Computed values

Compound & Space group & System & Method & Remark & Result & measured \\
\hline
copper sulfate (CuSO$_4$) & Pnma & - & PBEsol & - & density of states within about 0.4 eV of the Fermi level 0.260 states/eV per atom; spin polarisation near the Fermi level -51.72 %; largest spin moment on one atom 0.640 μB & ordered moment = 0.83 μB (for Cu, 4.2 K) \\
NaYZr$_2$O$_6$ & P4/mmm & at 4 GPa & PBEsol & - & lattice constant a 3.995 Å; lattice constant c 8.206 Å; density 4.949 g/cm³; mean distance to the nearest neighbour 2.173 Å; mean distance from the Zr site to its 6 nearest neighbours 2.038 Å & - \\
bcc rubidium & - & - & WC & - & volume 88 Å³/atom & volume = 88.56 Å³/atom (90 K, diffraction) \\
ordered W$_{0.75}$Mo$_{0.25}$Se$_2$ & Imm2 & -2.25% biaxial strain in the (010) plane, other dimensions held & PBE & doubtful & hole mass (harmonic mean over directions) 0.933 m_e & - \\
NaAgO & F$\bar{4}$3m & +1% biaxial strain in the (001) plane & PET-MAD-S 1.6 (machine-learned potential) & - & energy relative to the unstrained cell 1.357 meV/atom; mean in-plane stress, positive in tension 1.477 GPa & - \\
HfZr$_2$TiN$_4$ & Cccm & - & PET-MAD-S 1.6 (machine-learned potential) & - & shear modulus (Hill average) 136.1 GPa; Young's modulus (Hill average) 338.4 GPa; highest zone-centre vibration of the computed cell 556.5 cm⁻¹; energy relative to the I4/mmm order -7.177 meV/atom & - \\
RuNbO$_4$ & Cmmm & - & PET-OMat-S (machine-learned potential) & - & volume 12 Å³/atom & - \\
rock-salt thallium bromide & - & -1.2% uniaxial strain along [001] & HSE06@PBE & - & calculated smallest direct gap 2.457 eV & unstrained TlBr (Pm-3m): smallest direct gap = 3.05 eV (optical) \\
bcc tungsten & - & - & PBEsol & - & density 19.45 g/cm³; mean distance to the nearest neighbour 2.732 Å; lattice constant a 3.155 Å; mean distance from the W site to its 8 nearest neighbours 2.732 Å & density = 19.3 g/cm³ (bulk), a = 3.17 Å (bcc, 298 K) \\
Mg$_5$ZnSe$_6$ & P4/mmm & - & PBEsol & - & density 4.590 g/cm³; mean distance to the nearest neighbour 2.685 Å; lattice constant a 3.834 Å; lattice constant c 16.26 Å; mean distance from the Se site to its 6 nearest neighbours 2.711 Å & - \\
SnSi2 & P3m1 & - & PET-OMAD-S (machine-learned potential) & - & volume 24 Å³/atom & - \\
Rb$_3$Ag$_3$Bi$_2$ & P$\bar{6}$m2 & on the lattice of K3Ag3Bi2 & LAK & - & calculated band gap 0.0 eV & - \\
Sc3V3Tl2C2 & P-4m2 & +1% biaxial strain in the (110) plane, other dimensions held & PBE & - & density of states within about 0.2 eV of the Fermi level 0.567 states/eV per atom; spin polarisation near the Fermi level -0.72 %; largest spin moment on one atom 1.117 μB; energy relative to the unstrained cell 2.698 meV/atom; mean in-plane stress, positive in tension 2.788 GPa & - \\
Sr2HfTiO6 & P4/mmm & -2% uniaxial strain along [100] & PBEsol & - & lattice constant c 4.032 Å; density 6.525 g/cm³; mean distance to the nearest neighbour 2.122 Å; shortest distance from Ti to its first shell of neighbours 1.928 Å; longest distance from Ti to its first shell of neighbours 2.016 Å; mean transverse strain 0.537 % & - \\
ZnPbS2 & P4/mmm & - & PBE & - & density of states within about 0.2 eV of the Fermi level 0.198 states/eV per atom; mean Fermi velocity 7.137 10⁵ m/s & - \\
MoP & I41md & - & PBEsol & without LO-TO splitting & top optical phonon 438 cm-1 & MoP (P-6m2): highest zone-centre phonon = 409 cm⁻¹ (single crystal, Raman at room temperature) \\
CaCo2SnO6 & R32 & - & LDA & doubtful: the gap is so narrow that the bands may be crossed or inverted & calculated smallest direct gap 0.162 eV & - \\
SnGe$_2$Si$_3$N$_8$ & Pm & - & SevenNet-0 (machine-learned potential) & - & lowest optical phonon at the zone centre (negative if imaginary) 87.54 cm⁻¹ & - \\
SnSiO4 & C2/m & -1% biaxial strain in the (100) plane & LDA & - & mean electron mass 0.54 m_e & - \\
calcium titanate (CaTiO$_3$) & P4mm & - & PBEsol & - & volume 12 Å³/atom & CaTiO3 (Pnma): volume = 11.18 Å³/atom (diffraction) \\
GaAlNSb & R3m & - & rVV10 & - & lattice constant a 3.202 Å; lattice constant c 26.45 Å; density 4.931 g/cm³; mean distance to the nearest neighbour 2.134 Å & - \\
GaAlN2 & P3m1 & -1% uniaxial strain along [0001] & SevenNet-l3i5+D3(BJ) (machine-learned potential) & - & volume 11 Å³/atom & - \\
LaH$_2$F & P6/mmm & -1% uniaxial strain along [11-20] & PBEsol & - & static permittivity 16 & - \\
ordered Cs$_{0.5}$Li$_{1.5}$S & P$\bar{3}$m1 & - & r2SCAN & - & hole mass (harmonic mean over directions) 2.530 m_e & - \\
CdZn3O4 & Cm & +2% uniaxial strain along [100], other dimensions held & GLLB-SC & - & hole mass (harmonic mean over directions) 0.604 m_e & - \\
TiNbC2 & P4/mmm & at 3 GPa & revPBE & - & density of states within about 0.2 eV of the Fermi level 0.324 states/eV per atom; mean Fermi velocity 6.232 10⁵ m/s & - \\
rock-salt lithium chloride & - & - & PBE+D3 & - & volume 16 Å³/atom & volume = 17.00 Å³/atom (diffraction) \\
gold(I) chloride (AuCl) & - & two-dimensional (2D) nanosheet, -0.5% biaxial strain in its plane & SCAN & - & electron affinity 3.2 eV & - \\
SnCuO2 & - & sheet, +1.6% uniaxial strain along a shortest lattice vector & PBEsol & - & calculated band gap 0.0 eV & - \\
rutile GeO2 & P42/mnm & +1.6% uniaxial strain along [100] & GW (G0W0 from PBEsol) & - & calculated band gap 3.6 eV & unstrained GeO2 (rutile, P42/mnm): band gap = 4.68 eV \\
μ-Nb$_7$Fe$_6$ & - & - & WC & - & density of states within about 0.4 eV of the Fermi level 1.163 states/eV per atom; spin polarisation near the Fermi level -13.60 %; largest spin moment on one atom 1.086 μB & - \\
YScGaN3 & P3m1 & - & LDA & - & lowest optical phonon at the zone centre (negative if imaginary) 99.03 cm⁻¹; mean electronic relative permittivity 9.838 & - \\